{"formula": "monoclinic GaInO3", "sg": "C2/m", "case": "(100)-oriented surface, d_slab = 19.0 Å", "xc": "HSE06@PBE", "electron affinity (EA) [eV]": 4.56}
{"formula": "wurtzite BP", "case": "neutral Cu at an interstitial site, 36-atom simulation cell", "xc": "TPSS", "calculated largest energy gap near the Fermi level [eV]": 0.572, "calculated gap between the highest occupied and lowest unoccupied levels [eV]": 0.000, "experiment": "undoped BP (F-43m): band gap = 2.0 eV (300 K)"}
{"formula": "orthorhombic ordered Ag2S0.5Se0.5", "sg": "Amm2", "xc": "DFT-PBE", "lattice parameter along the a axis [Å]": 7.917, "b [Å]": 4.651, "unit cell dimension c [Å]": 7.712}
{"formula": "NbSiAs", "sg": "P4/nmm", "case": "(100) surface, 5.2 Å film", "xc": "DFT-PBEsol", "average nearest-neighbor distance [Å]": 2.567, "distance between the top and bottom atomic planes of the slab [Å]": 3.460, "minimum atomic pair distance r_min [Å]": 2.454}
{"formula": "Nb2AlN3", "sg": "C2/m", "xc": "DFT (r2SCAN)", "remark": "doubtful: it includes the strain energy of another functional's geometry", "E_f [eV per atom]": -1.18}
{"formula": "rhombohedral MoB2", "xc": "DFT-PBEsol", "remark": "doubtful: it includes the strain energy of another functional's geometry", "E_f [eV per atom]": -0.53, "experiment": "MoB2 (hexagonal, P6/mmm): formation enthalpy = -96.2 kJ/mol, or -0.332 eV/atom (298 K)"}
{"formula": "rock-salt ZnO", "case": "(001)-oriented surface, d_slab = 6.4 Å", "xc": "PBEsol+D3(BJ)", "E_surf [J m-2]": 1.47}
{"formula": "tetragonal TiLuN2", "sg": "P4/mmm", "case": "(110)-oriented surface, d_slab = 6.7 Å", "xc": "DFT-PBEsol", "remark": "doubtful", "DOS within ~0.2 eV of E_F [states/eV per atom]": 0.201}
{"formula": "alpha-GeTe", "xc": "DFT-PBEsol", "calculated band gap E_g [eV]": 0.38, "experiment": "optical gap = 0.5 eV"}
{"formula": "rhombohedral Bi2MnSe2Te2", "sg": "R-3m", "case": "freestanding sheet, 2L", "xc": "r²SCAN+rVV10", "ionization potential (IP) [eV]": 5.44}
{"formula": "rhombohedral AlGaMg3O6", "sg": "R3m", "case": "N substitutional on O (site 4 of 6), site fraction 1/24", "xc": "SevenNet-l3i5 (machine-learned potential)", "energy of substitution [eV]": 4.23}
{"formula": "trigonal MoSTe", "sg": "P-3m1", "case": "neutral Te on the Mo site, biaxially strained by +3% in the (0001) plane (ordered-cell indices), supercell of 24 atoms", "xc": "DFT-PBE", "max. atomic spin moment m_s [μ_B]": 0.002}
{"formula": "Ba4Sr", "sg": "I4/m", "case": "(100) surface, 16.2 Å film", "xc": "DFT-PBE", "DOS within ~0.2 eV of E_F [states/eV per atom]": 1.313}
{"formula": "rhombohedral Y2GeI2", "sg": "R-3m", "case": "neutral missing I atom, 35 atoms per supercell, pure elements as reference", "xc": "PBE+D3(BJ)", "remark": "doubtful", "ΔE_f [eV]": 3.26}
{"formula": "monoclinic Ta3Ge5Si", "sg": "C2", "case": "Nb substitutional on Ta (next to 7 Ge and 3 Si), site fraction 1/9", "xc": "rev-vdW-DF2", "remark": "doubtful: it includes the strain energy of another functional's geometry", "energy of substitution [eV]": -0.36}
{"formula": "hexagonal ordered Ge0.75Si0.25", "sg": "P63mc", "case": "neutral missing Ge atom (next to 1 Ge and 3 Si), Ge-rich case, periodic cell with 32 atoms", "xc": "SCAN", "remark": "doubtful: it includes the strain energy of another functional's geometry", "ΔE_f [eV]": 3.49}
{"formula": "trigonal Sc2Ge2Se5", "sg": "P-3m1", "xc": "rVV10", "Hill shear modulus [GPa]": 22.67, "Hill-averaged Young's modulus [GPa]": 57.73, "elastic stiffness constant C11 [GPa]": 94.02, "elastic stiffness constant C12 [GPa]": 27.26, "elastic stiffness constant C13 [GPa]": 22.01, "elastic stiffness constant C33 [GPa]": 60.63}
{"formula": "ε-InSe", "sg": "P-6m2", "case": "sheet, 1 layer", "xc": "vdW-DF2", "electron affinity (EA) [eV]": 4.51, "experiment": "InSe (layered, R3m): electron affinity = 4.45 eV (few layers)"}
{"formula": "monoclinic CaBa2B2O6", "sg": "C2/m", "case": "(100)-oriented surface, d_slab = 12.6 Å", "xc": "PBE+D3(BJ)", "remark": "doubtful: it includes the strain energy of another functional's geometry", "E_surf [J m-2]": 1.03}
{"formula": "Bi2TeSSe", "sg": "Pm", "xc": "RPBE+D3", "atomic volume [Å³/atom]": 30.5}
{"formula": "NbWSi4", "case": "(001) slab, slab thickness of about 12 Å", "xc": "DFT (LDA)", "vacuum work function [eV]": 4.46}
{"formula": "half-Heusler SnPdHf", "case": "neutral Pd on the Sn site, 24 atoms per supercell, pure elements as reference", "xc": "PET-OMat-S (machine-learned potential)", "ΔE_f [eV]": 1.73}
{"formula": "rhombohedral AlInZnS4", "sg": "R3m", "case": "(11-20)-oriented surface, d_slab = 5.9 Å", "xc": "hybrid DFT (HSE06)", "remark": "doubtful: the cells may differ in a second way, such as a distortion that only some of them made, so their differences needn't come from the stated change", "electron affinity (EA) [eV]": 4.24}
{"formula": "Pb2ZrTiO6", "sg": "Amm2", "case": "(010) surface, 16.1 Å film", "xc": "DFT (LDA)", "electron affinity (EA) [eV]": 3.39}
{"formula": "monoclinic Mo3WTeS4Se3", "sg": "Pm", "xc": "r²SCAN+rVV10", "E_f [eV per atom]": -0.81}
{"formula": "hexagonal CrSr3N3", "sg": "P63/m", "xc": "PET-OMat-S (machine-learned potential)", "E_f [eV per atom]": -0.87}
{"formula": "A15 SnNb3", "case": "Cd substitutional on Sn, site fraction 1/8", "xc": "r²SCAN+rVV10", "energy of substitution [eV]": 1.82}
{"formula": "tetragonal Ga2MgGeN4", "sg": "I-4", "case": "Zn substitutional on Ga (site 2 of 2), site fraction 1/10", "xc": "DFT-PBEsol", "lattice parameter along the a axis [Å]": 4.488, "unit cell dimension c [Å]": 9.188, "mean distance between the dopant and its 4 nearest neighbours [Å]": 1.997, "relative change in mean atomic volume [%]": 0.263}
{"formula": "AlGaBP3", "sg": "Pm", "xc": "DFT-PBE", "hole conductivity effective mass (directional harmonic mean) [m0]": 0.278, "ΔE_mix vs. Pm Ga2BP3 and Pm Al2BP3 [meV/atom]": 3.001}
{"formula": "orthorhombic SnSeS", "sg": "Imma", "case": "(110)-oriented surface, d_slab = 8.0 Å", "xc": "DFT-PBEsol", "average nearest-neighbor distance [Å]": 2.557, "distance between the top and bottom atomic planes of the slab [Å]": 5.958, "minimum atomic pair distance r_min [Å]": 2.475}
{"formula": "monoclinic NiPS3", "sg": "C2/m", "case": "neutral missing Ni atom, 30 atoms per supercell, pure elements as reference", "xc": "rVV10", "ΔE_f [eV]": 1.22}
{"formula": "rhombohedral ZnScInO4", "sg": "R3m", "case": "neutral missing Zn atom, 49 atoms per supercell, pure elements as reference", "xc": "PET-OMat-S (machine-learned potential)", "ΔE_f [eV]": 5.33}